Computed values

Crystal, Space group, Case, Theory, Remark, Result, experiment
WHf2SiO8, P3m1, -, LAK, -, density of states within about 0.4 eV of the Fermi level 0.399 states/eV per atom, -
NbW, Cmmm, -, PBEsol, -, formation energy -0.06 eV per atom, -
AlBNP, P-6m2, -1.5% uniaxial strain along [11-20], PBE+D3(BJ), -, "energy relative to the unstrained cell 3.918 meV/atom; uniaxial stress, positive in tension -5.929 GPa", -
Ga5P2As2Sb, I-4m2, -, PET-OMAD-S (machine-learned potential), -, shear modulus (Hill average) 36.68 GPa; Young's modulus (Hill average) 92.72 GPa; elastic constant C11 122.1 GPa; elastic constant C12 26.25 GPa; elastic constant C13 48.29 GPa; elastic constant C33 99.46 GPa, -
β-Si3N4, -, started as P63/m, vdW-DF2, -, calculated band gap 4.25 eV, Si3N4 (amorphous): band gap 5.0 eV (298 K)
La2FeScO6, P4/mmm, -, PBE, "doubtful: the cells may be in different spin or electronic states, so their differences needn't come from the stated change", density 6.402 g/cm³; mean distance to the nearest neighbour 2.098 Å; lattice constant a 5.545 Å; lattice constant c 4.003 Å, -
WReS2Se2, P-6m2, -, LDA, -, density of states within about 0.2 eV of the Fermi level 0.498 states/eV per atom, -
KLiNb2O6, R32, -, PBE, -, calculated band gap 1.91 eV, -
B2AsSb, R3m, -, PBEsol, -, hole mass (harmonic mean over directions) 0.222 m_e, -
YPt5, P6/mmm, on the lattice of YRh5, PBEsol, doubtful, density of states within about 0.2 eV of the Fermi level 0.576 states/eV per atom, -
Fe2AuGa, Fm-3m, -, PBEsol, -, density 11.76 g/cm³; mean distance to the nearest neighbour 2.589 Å; lattice constant a 5.978 Å; mean distance from the Au site to its 8 nearest neighbours 2.589 Å, -
Li2HgCrF7, Ima2, -, r²SCAN, -, net magnetic moment 0.27 μB per atom, -
wurtzite ZnO, P63mc, +1% uniaxial strain along [1-100], PW91, -, volume 12.2 Å³ per atom, "unstrained ZnO (P63mc): volume 11.90 Å³/atom (293 K, diffraction)"
Ga6AlP2As5, Cm, +1% uniaxial strain along [100], PBE, -, longest distance from Al to its first shell of neighbours 2.482 Å; mean transverse strain -0.282 %, -
LiPt2Sn, P63/mmc, +1.5% biaxial strain in the (0001) plane, MACE-MPA-0 (machine-learned potential), -, "energy relative to the unstrained cell 4.948 meV/atom; mean in-plane stress, positive in tension 2.910 GPa", -
BaCaMg4P4, P2/m, "+3% biaxial strain in the (100) plane, other dimensions held", r²SCAN, -, "hole mass (harmonic mean over directions) 0.395 m_e; energy relative to the unstrained cell 17.86 meV/atom; mean in-plane stress, positive in tension 3.871 GPa", -